DFT results

FeB-type titanium monosilicide, uniaxial [001] strain of +2% | PBEsol | volume 14.7 Å³/atom
LiNa2S3 (#38) | PET-MAD-S 1.6 (machine-learned potential) | volume 20.6 Å³/atom
Ga3Co (#136) | SevenNet-l3i5 (machine-learned potential) | volume 16.0 Å³/atom [measured: volume = 15.64 Å³/atom (diffraction)]
geikielite (MgTiO3) (R-3) | PET-MAD-S 1.6 (machine-learned potential) | volume 10.2 Å³/atom [measured: volume = 10.25 Å³/atom (diffraction)]
TiWO4 (#65), uniaxial [010] strain of +2.4% | CHGNet 0.3.0 (machine-learned potential) (remark: doubtful: it relaxed to a cell whose proportions differ from the given one's by over 8%) | volume 11.8 Å³/atom
CuInO (#111) | MACE-MPA-0 (machine-learned potential) | volume 17.9 Å³/atom
LaMnO3 (Pnma) | SevenNet-l3i5 (machine-learned potential) | volume 12.8 Å³/atom [measured: volume = 12.12 Å³/atom (diffraction)]
YPtSb (yttrium platinum antimonide) (#216), biaxially strained by -2% in the (001) plane | r2SCAN+SOC | volume 23.2 Å³/atom [measured: unstrained YPtSb (F-43m): volume = 23.05 Å³/atom (diffraction)]
Hf9V4As (P63/mmc) | PBE | volume 19.5 Å³/atom
CoB (cobalt monoboride) (#62) | r2SCAN | volume 7.6 Å³/atom [measured: volume = 7.86 Å³/atom (diffraction)]
MoW3S2Se6 (#156), uniaxial [11-20] strain of -2.4% | PBE+D3(BJ) | volume 18.8 Å³/atom
NbZr4HfN6 (#8), biaxially strained by -3% in the (001) plane | PBEsol | volume 11.0 Å³/atom
β-Y2Si2O7 (C2/m) | PBE | volume 13.3 Å³/atom [measured: volume = 12.91 Å³/atom (100 K, diffraction)]
CuAsF4 (#65), pressurized to 3 GPa | PBEsol | volume 12.8 Å³/atom
ordered CdS0.6Se0.4 (#160), uniaxial [0001] strain of +0.75% | Stillinger-Weber (force field) | volume 26.1 Å³/atom
PtIr (#123) | MACE-MPA-0 (machine-learned potential) | volume 14.9 Å³/atom